compound  space group  system  theory  remark  calculated minimum direct band gap [eV]  measured
molybdenum dioxide (MoO2)  -  isolated sheet  HSE06 hybrid DFT  -  2.673  -
ordered ZnS0.5Se0.5  P-4m2, tetragonal  -  GW (G0W0@PBE)  -  2.538  -
cubic STO  -  -  DFT (PBE)  -  2.247  smallest direct gap 3.75 eV (cubic perovskite, Γ-Γ)
cadmium tin oxide (CdSnO2)  Cmc21, orthorhombic  lattice fixed to that of PbSnO2  DFT-LDA  doubtful: the gap is so narrow that the bands may be crossed or inverted  0.970  -
Al1 C1 O1 Tl1  P63mc, hexagonal  -  HSE06 hybrid DFT  -  0.494  -
ordered Sn0.125Ge0.125Si0.75  P-42m, tetragonal  external pressure of 2 GPa  PBE0@PBE  -  1.214  -
La1 N1 O2 Zr1  Pmma, orthorhombic  external pressure of 5 GPa  r2SCAN meta-GGA  -  1.753  La1 N1 O2 Zr1 (Pnma) at ambient pressure: band gap 2.8 eV
magnesium cadmium zinc oxide (Mg6CdZnO8)  P4/mmm, tetragonal  -1% strain applied along the [001] axis  DFT (PBE)  -  3.285  -
CsPbBrCl2 perovskite  P4/mmm, tetragonal  -  GW (G0W0@LDA)  -  2.785  CsPbBrCl2 (alloy, Pnma): band gap 2.88 eV
ScLaLuAlO6  R3  on the lattice of ScLaBiAlO6  DFT (PBE)  -  4.577  -
rock-salt rubidium chloride  -  -  GW (G0W0@PBE)  -  7.677  band gap 8.2 eV (rocksalt, 80 K, direct, Γ15(3/2)-Γ1 interband threshold, optical absorption)
Mg2 O6 P1 Y1  Cc, monoclinic  -  DFT (PBE)  -  3.661  -
ordered Hf0.5Ti0.5Se2  P-3m1, trigonal  +3% strain applied along the [11-20] axis  r2SCAN+rVV10  doubtful: the gap is so narrow that the bands may be crossed or inverted  0.214  -
calcium scandium tantalum oxide (Ca2ScTaO6)  Pmm2, orthorhombic  -  DFT-LDA  -  2.964  -
TiZr2S6  -  sheet, +2.4% uniaxial strain in its plane, at right angles to a shortest lattice vector  r2SCAN meta-GGA  -  0.904  -
HfZrO4  Cmmm  -  HSE06 hybrid DFT  -  5.354  -